{"formula": "Mg4RhNi2Ag", "sg": "No. 166", "xc": "BLYP", "remark": "doubtful: it includes the strain energy of another functional's geometry", "formation energy [eV atom⁻¹]": -0.32}
{"formula": "Ba6S5", "sg": "C2/m", "xc": "SCAN+rVV10", "remark": "doubtful: it includes the strain energy of another functional's geometry", "formation energy [eV atom⁻¹]": -2.21}
{"formula": "Sn2Ge2SeSTe2", "sg": "No. 6", "xc": "r2SCAN+rVV10", "effective mass of electrons [m₀]": 0.29}
{"formula": "SrGeO3", "sg": "Pm-3m", "xc": "BEEF-vdW", "V/N [Å³ per atom]": 11.6, "expt.": "SrGeO3 (C2/c): volume 15.91 Å³/atom (293 K, diffraction)"}
{"formula": "Zr3Ti3CN2", "sg": "No. 157", "case": "superlattice, 1/1 stacking", "xc": "WC", "N(E) within ~0.4 eV of EF [states/eV per atom]": 0.846, "spin polarisation near the Fermi level [%]": -1.20, "largest atomic spin magnetic moment [Bohr magnetons]": 0.061}
{"formula": "CoCuF4", "sg": "No. 65", "case": "superlattice, 1/1 stacking", "xc": "DFT-LDA", "remark": "doubtful: it includes the strain energy of another functional's geometry", "formation energy [eV atom⁻¹]": -1.67}
{"formula": "CaMgPb2P4", "sg": "I-4", "case": "1 + 1 superlattice", "xc": "HSE06 hybrid DFT", "theoretical E_gap [eV]": 1.16}
{"formula": "CrSCl (chromium sulfide chloride)", "case": "freestanding sheet, bilayer, 0° twist, Cl atop Cr", "xc": "TM", "remark": "doubtful", "theoretical E_gap [eV]": 1.06}